Calculated properties

DFT (r2SCAN) predicts that CrRh4 (I4/m) (-3% biaxial strain in the (001) plane, other dimensions held) has a N(E) within ~0.2 eV of E_F of 0.856 states/eV per atom, a spin polarisation in the vicinity of the Fermi level of 27.92 %, a max. atomic spin moment m_s of 2.647 Bohr magnetons, a ΔE vs. the undeformed cell of 46.21 meV per atom and an average in-plane stress (σ_xx + σ_yy)/2 (tensile > 0) of -19.21 GPa. Experimentally, TiCo (Pm-3m) has a shear modulus of 54 GPa and a Young's modulus of 143 GPa. DFT (PBEsol) predicts that TiCo (Pnma) has a N(E) within ~0.2 eV of E_F of 0.838 states/eV per atom, a Hill shear modulus of 47.04 GPa, a Young's modulus E in the Hill approximation of 129.4 GPa, a Voigt-Reuss-Hill Poisson ratio ν_VRH of 0.376, a v_L (polycrystal) of 5.837 km/s and an isotropic aggregate V_S of 2.604 km/s. OFR2 predicts that Co3Al4 (I4/mmm) has a N(E) within ~0.2 eV of E_F of 0.393 states/eV per atom, a spin polarisation in the vicinity of the Fermi level of 1.02 % and a max. atomic spin moment m_s of 1.123 Bohr magnetons. DFT (r2SCAN) gives Ba2IrRhAs2F2 (P-4m2) a N(E) within ~0.2 eV of E_F of 0.488 states/eV per atom. DFT (LDA) predicts that HfPdNiAl (F-43m) (fixed HfPdAuAl cell) has a N(E) within ~0.2 eV of E_F of 0.693 states/eV per atom, an avg. Fermi velocity v_F of 4.174 10⁵ m/s and a max. atomic spin moment m_s of 0.000 Bohr magnetons. DFT (r2SCAN) predicts that ZrIrCuIn (F-43m) has a N(E) within ~0.2 eV of E_F of 0.661 states/eV per atom, an avg. Fermi velocity v_F of 3.954 10⁵ m/s, a Hill shear modulus of 43.51 GPa, a Young's modulus E in the Hill approximation of 120.0 GPa, a C11 of 192.8 GPa and a C12 of 152.1 GPa. vdW-DF-cx predicts that Ti2Sn (P63/mmc) (+3.6% shear strain between [1-100] and [0001]) (remark: doubtful: the average over energy may be far from the value at the Fermi level itself, and can even change the other way) has a N(E) within ~0.2 eV of E_F of 0.647 states/eV per atom. DFT (r2SCAN) gives Au6InSb (Pmm2) (+1.5% uniaxial strain along [100]) (remark: doubtful: the k-mesh, or the interpolation on it, may be too coarse) a N(E) within ~0.2 eV of E_F of 0.284 states/eV per atom. DFT (LDA) gives BaVNiP2 (I-4m2) a N(E) within ~0.2 eV of E_F of 0.572 states/eV per atom, a spin polarisation in the vicinity of the Fermi level of 32.27 %, a max. atomic spin moment m_s of 0.696 Bohr magnetons, a MAE (positive for easy axis) of 0.003 meV per atom, a magnetocrystalline anisotropy constant K (K > 0 for an easy axis) of 0.029 MJ/m³ and an orbital magnetic moment μ_L of the most magnetic species of -0.007 Bohr magnetons. hybrid DFT (HSE06) predicts that HfMn2P2 (I4/mmm) has a N(E) within ~0.2 eV of E_F of 0.398 states/eV per atom, a Hill shear modulus of 124.5 GPa, a Young's modulus E in the Hill approximation of 317.0 GPa, a C11 of 408.4 GPa, a C12 of 142.4 GPa and a C13 of 152.2 GPa. hybrid DFT (HSE06) gives CdGeSe (P3m1) a N(E) within ~0.2 eV of E_F of 0.263 states/eV per atom and an avg. Fermi velocity v_F of 7.990 10⁵ m/s. DFT (r2SCAN) predicts that NbTa4PtAl2 (Pm) (fixed NbMo4PtAl2 cell) has a N(E) within ~0.2 eV of E_F of 0.458 states/eV per atom. r2SCAN+rVV10 predicts that MgZr2N (C2/m) has a N(E) within ~0.2 eV of E_F of 0.617 states/eV per atom and an avg. Fermi velocity v_F of 3.193 10⁵ m/s. OFR2 gives IrZrTe4 (P2/m) a N(E) within ~0.2 eV of E_F of 0.445 states/eV per atom. HSEsol+SOC gives ScPtAuAl (F-43m) a N(E) within ~0.2 eV of E_F of 0.371 states/eV per atom and an avg. Fermi velocity v_F of 8.308 10⁵ m/s. hybrid DFT (HSE06) gives Ti3HfCN3 (P4/mmm) (+1.5% [110] uniaxial strain) a N(E) within ~0.2 eV of E_F of 0.294 states/eV per atom, a ΔE vs. the undeformed cell of 3.564 meV per atom and a uniaxial stress (tension positive) of 7.478 GPa. DFT (r2SCAN) gives ScTi2N3 (P-3m1) a N(E) within ~0.2 eV of E_F of 0.320 states/eV per atom. DFT (r2SCAN) gives Nb2MnIn (P4/mmm) a N(E) within ~0.2 eV of E_F of 0.674 states/eV per atom and an avg. Fermi velocity v_F of 4.020 10⁵ m/s. DFT (LDA) gives YWF6 (Fm-3m) a N(E) within ~0.2 eV of E_F of 1.620 states/eV per atom. OFR2 gives SrPdAl3 (I4mm) a N(E) within ~0.2 eV of E_F of 0.437 states/eV per atom. r2SCAN+D3(BJ)-ATM+SOC predicts that Y2TiCu6 (P6/mmm) (remark: doubtful) has a N(E) within ~0.2 eV of E_F of 0.844 states/eV per atom. DFT (r2SCAN) predicts that La2SiO2 (I4/mmm) has a N(E) within ~0.2 eV of E_F of 0.755 states/eV per atom. DFT (PBEsol) gives InMgSb (R3m) ((0001)-plane biaxial strain: -3.6%, cell clamped out of plane) a N(E) within ~0.2 eV of E_F of 0.319 states/eV per atom, a ΔE vs. the undeformed cell of 21.88 meV per atom and an average in-plane stress (σ_xx + σ_yy)/2 (tensile > 0) of -3.979 GPa. DFT (r2SCAN) gives YLuBi (P4/nmm) a N(E) within ~0.2 eV of E_F of 0.750 states/eV per atom.